Computed values

EAM (force field) gives FeNi7 [Fm-3m, #225] (remark: without LO-TO splitting) a maximum zone-center phonon frequency (no LO-TO splitting) of 319 cm⁻¹.

HSE06+D3 predicts that CClN [Pmmn, #59] (external pressure of 3 GPa) (remark: without LO-TO splitting) has a maximum zone-center phonon frequency (no LO-TO splitting) of 2364 cm⁻¹. Experiment gives CClN (Pmmn) at ambient pressure a highest zone-centre phonon of 2210 cm⁻¹ (polycrystal, 78 K, Raman).

DFT (r2SCAN) gives AuNi2Sn2 [P3m1, #156] (external pressure of 12 GPa) (remark: without LO-TO splitting) a maximum zone-center phonon frequency (no LO-TO splitting) of 275 cm⁻¹.

hybrid DFT (HSE06) predicts that PtSn [P63/mmc, #194] (at the lattice parameters of TiSn) (remark: without LO-TO splitting) has a maximum zone-center phonon frequency (no LO-TO splitting) of 140 cm⁻¹.

DFT (PBEsol) gives Li2NaZnF6 [Fm-3m] (remark: without LO-TO splitting) a maximum zone-center phonon frequency (no LO-TO splitting) of 527 cm⁻¹.

DFT (PBEsol) predicts that B2Ir2LaN [I4/mmm, #139] (uniaxially strained by +0.8% along [001]) (remark: without LO-TO splitting) has a maximum zone-center phonon frequency (no LO-TO splitting) of 1092 cm⁻¹.

r²SCAN+rVV10 predicts that Bi2SSn2Te4 [P-3m1, #164] (remark: without LO-TO splitting) has a maximum zone-center phonon frequency (no LO-TO splitting) of 190 cm⁻¹.

hybrid DFT (HSE06) predicts that AsCuGa2S2 [I-4m2, #119] (uniaxially strained by -1% along [100]) (remark: without LO-TO splitting) has a maximum zone-center phonon frequency (no LO-TO splitting) of 355 cm⁻¹.